When PbZrO3 in Pbam is calculated with DD-RSH-CAM with spin-orbit coupling, the computed energy band gap is 4.09 eV.

We ran r2SCAN0 on zircon (ZrSiO4) and found that its computed energy band gap is 7.73 eV. In experiments on it, the band gap is 7.1 eV (estimate from synchrotron-excited luminescence spectra).

We ran HSE06 on CdGaSbTe in R3m, #160 and found that its computed energy band gap is 0.69 eV.

We ran HSE06 on BaTbAgTe3 in Cmcm, #63 (remark: 4f levels left out) and found that its computed energy band gap is 1.37 eV.

We ran GW (G0W0@r2SCAN) on BiIrS in P213 (start: r²SCAN) and found that its computed energy band gap is 1.28 eV.

When Ba2MnO3 in C2/c, #15 is calculated with HSE06, the computed energy band gap is 3.52 eV.

We ran r²SCAN on GdNiGa4 in Cmcm, #63 and found that its computed energy band gap is 0.00 eV.

When YTeF in Cmcm, #63 is calculated with HSE06, the computed energy band gap is 2.14 eV.